Simulation summary

PBEsol gives an ordered Sc0.5In0.5N(110) slab [P4/mmm] (4.6 Å thick layer) an EA of 3.81 eV.
SevenNet-l3i5 (machine-learned potential) predicts that a fcc rhodium(111) slab (15.3 Å thick layer) has a specific surface energy of 1.56 J/m².
LDA predicts that a (11-20)-oriented surface of RuNiAl6 intermetallic [P-6m2] (6.3 Å thick layer) has a specific surface energy of 1.44 J/m².
r2SCAN+D3(BJ) predicts that an ultrathin sheet of ordered InSe0.5S0.5 [Pm] (2 layers thick) has a cleavage energy E_cl of 0.26 J/m².
SevenNet-l3i5 (machine-learned potential) predicts that Si3Ge2Sn [P3m1] has a heat of formation of 0.09 eV atom⁻¹.
MEAM (force field) gives the (111) surface of L12 Fe3Ni [Pm-3m] (8.0 Å film) a specific surface energy of 2.00 J/m².
PBEsol gives a (110)-oriented surface of MnFeCo2 intermetallic [P4mm] (3.4 Å thick layer) a highest spin magnetic moment among all atomic sites of 3.420 Bohr magnetons.
r2SCAN gives a (100)-cut slab of iridium platinum silicide (IrPtSi2) (≈7-Å-thick layer, indices in the ordered crystal's lattice basis) a density of electronic states g(E) within roughly 0.2 eV on either side of the Fermi level of 0.434 states/eV per atom.
PET-OMat-S (machine-learned potential) predicts that indium gallium nitride (InGa2N3) [Cmc2_1] has a volume per atom of 13.0 Å³/atom.
LDA gives Si incorporated on the N sublattice in H4NF phase I (on 1 of 6 sublattice sites) a M_tot per cell of 1 Bohr magnetons and a highest spin magnetic moment among all atomic sites of 0.098 Bohr magnetons.
LDA predicts that SnSb2Se2Te2 [R3m] has a volume per atom of 28.4 Å³/atom.
PET-OMat-S (machine-learned potential) predicts that a (010)-oriented surface of hafnium vanadium silicide (HfVSi4) [Amm2] (3.6 Å thick layer) has a specific surface energy of 1.84 J/m².
LDA gives a neutral Mo-on-Ag antisite in Mo3Ag intermetallic [P2/m] (24 atoms per supercell) a density of electronic states g(E) within roughly 0.4 eV on either side of the Fermi level of 0.728 states/eV per atom.
PBE gives a (0001)-cut slab of Mg3Au intermetallic (thickness ≈ 8 Å, Al substituted for the outermost Mg) a workfunction of 4.16 eV.
PBEsol predicts that a (101)-cut slab of MnGa intermetallic (thickness ≈ 9 Å, indexed as {111} in the underlying cubic cell) has a net magnetic moment μ of 1.41 μB/atom.
PBEsol gives RuCoIrNiSi8 [P2/m] a density of electronic states g(E) within roughly 0.4 eV on either side of the Fermi level of 0.354 states/eV per atom.
PBEsol gives a (0001)-oriented surface of indium copper oxide (InCu3O2) [R-3m] (9.7 Å thick layer) a density of electronic states g(E) within roughly 0.2 eV on either side of the Fermi level of 0.059 states/eV per atom.
LDA predicts that CeHgO3 [R32] has a lattice parameter a of 5.688 Å and a lattice constant c of 16.08 Å.
PBE gives a neutral Sn vacancy (site 1 of 3) in Sn3GeO8 [Pmmm] (24-atom cell, from the pure elements) (remark: doubtful: it includes the strain energy of another functional's geometry) a formation energy E_f of 11.51 eV.
r2SCAN gives CeNiAs [P63/mmc] a net magnetic moment μ of 0.32 μB/atom.
HSEsol gives the (10-10) surface of WTeO6 [R-3] (5.9 Å film) a calculated VBM–CBM gap of 3.45 eV.
PET-OMAD-S (machine-learned potential) gives W incorporated on the Nb sublattice in tantalum niobium oxide (TaNbO5) [P2/m] (on 1 of 4 sublattice sites) a ΔE_sub of 1.83 eV.
HSE06@PBE predicts that a neutral Ge-on-Sn antisite in ordered ZnSn0.5Ge0.5O3 [R3] (40 atoms per supercell) has a calculated widest gap in the density of states around E_F of 3.863 eV and a calculated HOMO-LUMO gap of 3.863 eV.
PBEsol predicts that the (110) surface of rock-salt MgSe [Fm-3m] (7.8 Å film) has an EA of 3.83 eV.
PBE predicts that a (100)-oriented surface of hafnium niobium nitride (Hf3NbN4) [C2/m] (5.2 Å thick layer) has a density of electronic states g(E) within roughly 0.2 eV on either side of the Fermi level of 0.768 states/eV per atom.
MACE-MPA-0 (machine-learned potential) gives ordered Si1.5Ge0.5As2O [P1] a transverse wave speed c_T in a polycrystalline solid of 2.557 km s⁻¹ and an elastic-constant Debye temperature T_D of 301.9 K.
r2SCAN predicts that antiperovskite Ca3PbO has a volume per atom of 22.9 Å³/atom. Measurements on Ca3PbO (Pm-3m) find a volume of 22.77 Å³/atom (diffraction).
r2SCAN gives a (001)-oriented surface of tungsten molybdenum silicide (W2MoSi6) [Fmmm] (13.7 Å thick layer) a density of electronic states g(E) within roughly 0.2 eV on either side of the Fermi level of 0.373 states/eV per atom.
PBE predicts that a neutral Ba vacancy in C15 Laves phase BaPd2 [Fd-3m] (24-atom cell, Pd-rich) (remark: doubtful: it includes the strain energy of another functional's geometry) has a formation energy E_f of -0.37 eV.
PBEsol predicts that Mn incorporated on the Cd sublattice in ordered CdS0.5Se0.5 [P-4m2] (doped with 25% manganese) has a lattice parameter a of 4.157 Å, a lattice constant c of 5.858 Å, an average of the 4 shortest interatomic distances from the doping site of 2.432 Å and a lattice volume change on a per-atom basis of -4.413 %.
r2SCAN gives a (110)-oriented surface of marshite (copper(I) iodide) (10.6 Å thick layer) a calculated minimum direct energy gap of 2.023 eV. In the lab, bulk CuI (F-43m) shows a band gap of 2.95 eV (298 K).
PBEsol gives a (11-20)-oriented surface of MnFe2Co intermetallic [P3m1] (6.1 Å thick layer) (remark: doubtful) a density of electronic states g(E) within roughly 0.2 eV on either side of the Fermi level of 2.109 states/eV per atom.